Simulation summary

- Al2Si2S3O3 in P1: r²SCAN+D3(BJ)-ATM direction-averaged optical dielectric constant 4.881, mean long-wavelength refractive index 2.209
- Ca2Al3 in Immm: PBEsol (remark: without LO-TO splitting) top zone-centre optical mode 354 cm-1
- Rh in P63/mmc, +2% biaxial strain in the (0001) plane, other dimensions held: PBEsol room-temperature resistivity 9.1 μΩ·cm; vs experimental value: unstrained Rh (Fm-3m): resistivity 4.55 μΩ cm (273 K, electrical conductivity)
- V2TaSn in Cmcm, -2.25% biaxial strain in the (001) plane, other dimensions held: BLYP near-Fermi-level density of states (DOS, window half-width ≈ 0.2 eV) 0.889 states/eV per atom
- Cd2ScPd2 in C2/m: HSE06 calculated energy band gap 0.00 eV
- Ga2B4As3Sb3 in P3m1: PET-OMat-S (machine-learned potential) arithmetic mean of the Voigt and Reuss shear moduli 58.82 GPa, E_Hill 143.0 GPa, elastic modulus C11 166.9 GPa, elastic modulus C12 40.90 GPa, elastic modulus C13 36.67 GPa, elastic modulus C33 194.5 GPa
- L12 VPd3, uniaxial [111] strain of +2.25%, laterally clamped: PET-OMat-S (machine-learned potential) (remark: not the ground state; without LO-TO splitting) top zone-centre optical mode 207 cm-1
- In2Al2PAs3 in R3m: vdW-DF-C09 volume 25.3 Å3/atom
- ZrPtAl in P-62m: vdW-DF3-opt1 volume 17.5 Å3/atom
- B3N2P in I-4m2, at 3 GPa: r2SCAN (V − V0)/V0 -1.062 %
- Sb4GaNAs4 in I-4: HSE06 volume 24.3 Å3/atom
- MgCuAl in I4mm: HSE12s bulk elastic modulus 71 GPa
- K2Na2GeO4 in C2/m, at the lattice parameters of K2Na2SnO4: r2SCAN (remark: without LO-TO splitting) top zone-centre optical mode 514 cm-1
- BaAs in P-62m: PET-OMat-S (machine-learned potential) bulk elastic modulus 31 GPa
- CuNiSi4 in R-3m: HSE06 min. optical phonon freq. at Γ (imag. as negative) 82.26 cm-1
- InGa2Al2N5 in Cm: WC (remark: doubtful: it includes the strain energy of another functional's geometry) formation enthalpy -0.96 eV/atom
- GaAl2PAs2 in I-4m2: HSE06 calculated Eg (direct) 2.244 eV
- ZrSi2 in Cmcm, -2% biaxial strain in the (001) plane: HSE06 near-Fermi-level density of states (DOS, window half-width ≈ 0.2 eV) 0.175 states/eV per atom, E_strain 11.26 meV per atom, half-trace of the in-plane stress tensor (compression negative) -5.666 GPa
- MoTiCN in R3m, 7.5 GPa: r²SCAN+rVV10 volume 9.7 Å3/atom
- Ba4PI2Br3 in Cm: EV93 (remark: doubtful) hole effective mass mh* harmonically averaged over directions 3.545 m₀
- Zr2AuAl3 in R-3m: HSE06 bulk elastic modulus 133 GPa
- Ba2ScO3Cl in P4/nmm: r2SCAN calculated Eg (direct) 4.199 eV
- PdAg5 in Cmmm, under biaxial strain of +1.6% in the (100) plane: EAM (force field) volume 16.8 Å3/atom
- CaPtGe in Imm2: r2SCAN volume 19.8 Å3/atom; vs experimental value: CaPtGe (Pnma): volume 19.59 Å³/atom (diffraction)